First-principles data

We ran DFT (LDA) on the (11-20) surface of MgZn2S3 (space group P3m1) (5.8 Å film) and found that its E_vac − E_CBM is 3.22 eV.
We ran DFT (r2SCAN) on a nanosheet of InSbTeSe2 (remark: doubtful: it includes the strain energy of another functional's geometry) and found that its mixing enthalpy ΔH_mix with respect to InSbSe3 and InSbTe3 in the same 2D structure is 2.885 meV atom⁻¹.
We ran DFT (r2SCAN) on a neutral Zn vacancy in spinel Zn2SnO4 (space group Fd-3m) (28-atom cell) and found that its mean outward NN displacement Δr around the defect is 0.165 Å and its greatest distance moved by any host atom is 0.249 Å.
When a nanosheet of Mo3S5Se (space group Cm) (N = 2 layers) is calculated with PBE+D3(BJ) (remark: doubtful), the IP is 5.51 eV.
We ran r2SCAN+rVV10 on CaCdC2O6 (space group R-3) and found that its average electron effective mass is 0.81 m_0.
When the (001) surface of α-NaVO3 (space group C2/c) (8.3 Å film) is calculated with PET-MAD-S 1.6 (machine-learned potential), the specific surface energy is 0.52 J/m^2.
When a (100) film of TiIrO4 (about 10 Å thick ({110} on the underlying tetragonal axes), with S for the outermost O) is calculated with DFT (r2SCAN), the electronic density of states near the Fermi level (within about 0.2 eV) is 0.548 states/eV per atom.
When a neutral vacancy on the Mn sublattice in CrMnO4 (space group Cmmm) (periodic cell with 24 atoms) is calculated with DFT (PBEsol), the electronic density of states near the Fermi level (within about 0.4 eV) is 0.395 states/eV per atom, the spin polarization ratio near the Fermi energy is -31.02 %, the M_tot per cell is 4.301 μ_B and the largest single-site spin moment (m_max) is 2.142 μ_B.
When a neutral vacancy on the Si sublattice in Ge3Si (space group P-4m2) (32-atom simulation cell, Ge-rich chemical potentials) is calculated with PET-OMat-S (machine-learned potential), the defect formation enthalpy ΔH_f is 2.48 eV.
We ran DFT (PBE) on Al2In2GaP5 (space group Pm) and found that its calculated E_gap is 1.20 eV.
We ran DFT (PBE) on CsO3Cl (space group Pmn2_1) and found that its average volume per atom is 21.3 Å³/atom. Experimentally, CsO3Cl (R3m) has a volume of 19.67 Å³/atom (298 K, diffraction).
We ran DFT (PBE) on CdMgZn3O5 (space group Cm) and found that its E_form is -1.55 eV per atom.
When the (110) facet of B1 MgO (12.0 Å thick film) is calculated with DFT (PBEsol) (remark: doubtful: it includes the strain energy of another functional's geometry), the specific surface energy is 2.31 J/m^2. As measured, MgO (Fm-3m) has a surface energy of 1.2 J/m² (298 K).
We ran DFT (PBEsol) on the (001) facet of δ-HfN (9.0 Å thick film) and found that its electronic density of states near the Fermi level (within about 0.2 eV) is 0.447 states/eV per atom.
When a Mn atom occupying a Ti lattice site in ZrTi2N3 (space group I4/mmm) (sublattice concentration 1/10) is calculated with DFT (r2SCAN), the electronic density of states near the Fermi level (within about 0.4 eV) is 0.362 states/eV per atom, the spin polarization ratio near the Fermi energy is -4.86 %, the M_tot per cell is 3.946 μ_B and the largest single-site spin moment (m_max) is 3.765 μ_B.
We ran PET-OMat-S (machine-learned potential) on W4Ag (space group Fmmm) and found that its average volume per atom is 16.4 Å³/atom.
We ran PBEsol+D3(BJ) on the (11-20) facet of Ga3NAs2 (space group P3m1) (3.7 Å thick film) and found that its IP is 5.57 eV.
We ran DFT (PBE) on the (110) facet of zinc blende CoN (7.5 Å thick film) and found that its mean nearest-neighbour distance is 1.798 Å, its geometric slab thickness excluding atomic radii is 6.194 Å and its min. internuclear distance is 1.749 Å.
We ran PBE+D4 on the (11-20) facet of BAlAsBi (space group R3m) (7.9 Å thick film) and found that its IP is 4.62 eV.
We ran DFT (PBEsol) on the (100) facet of Cd3SeTe2 (space group I-4m2) (4.5 Å thick film) and found that its specific surface energy is 0.25 J/m^2.
When a sheet of Sb2SeTe2 (space group R3m) (2 layers) is calculated with HSE06@PBE (remark: doubtful), the IP is 5.33 eV.
We ran PBE+D3(BJ) on TiSnS3Se (space group P3m1) and found that its a-axis lattice constant is 3.578 Å and its cell parameter along the c axis is 11.55 Å.
When CaTaO3 (space group Pm-3m) is calculated with DFT (PBE), the electronic density of states near the Fermi level (within about 0.4 eV) is 0.256 states/eV per atom.
We ran DFT (PBEsol) on a neutral Zn antisite on the Zr site in C15 ZrZn2 (space group Fd-3m) (periodic cell with 24 atoms) and found that its electronic density of states near the Fermi level (within about 0.4 eV) is 0.750 states/eV per atom.
We ran rev-vdW-DF2 on a (11-20)-oriented slab of AlBN2 (around 7 angstroms thick, outermost nitrogen swapped out for antimony) and found that its calculated minimum direct energy gap is 1.352 eV.
When a neutral vacancy on the Mn sublattice in a sheet of MnPS3 (periodic cell with 30 atoms) is calculated with DFT (PBE) (remark: not the ground state), the thickness between the outermost atoms is 3.317 Å, the mean outward NN displacement Δr around the defect is 0.110 Å and the greatest distance moved by any host atom is 0.182 Å.
When a nanosheet of GaS (space group P6_3mc) (thickness 1 layer) is calculated with PBE0@PBE, the IP is 7.21 eV. As measured, GaS (P63/mmc) has an ionisation energy of 6.5 eV.
When a nanosheet of Al2TeSe (space group R3m) (N = 4 layers) is calculated with hybrid DFT (HSE06) (remark: doubtful: the run may have ended in a false, metastable or unconverged electronic or spin state), the IP is 4.98 eV.
We ran PBEsol+U on the (100) surface of LiLaTiO4 (space group P4/nmm) (7.5 Å film) (remark: doubtful: it includes the strain energy of another functional's geometry) and found that its specific surface energy is 1.05 J/m^2.
When the (001) surface of rock-salt SnSe (space group Fm-3m) (8.9 Å film) is calculated with DFT (PBEsol), the E_vac − E_CBM is 3.91 eV. As measured, SnSe (orthorhombic (GeS-type, Pnma)) has an electron affinity of 4.03 eV ((100) face, photoemission plus optical absorption).
When a sheet of BN (space group Fmm2) (2 layers) is calculated with rev-vdW-DF2, the cleavage energy is 0.37 J/m^2.
We ran DFT (r2SCAN) on ScTaO4 (space group Pc) (remark: doubtful: it includes the strain energy of another functional's geometry) and found that its E_form is -3.45 eV per atom.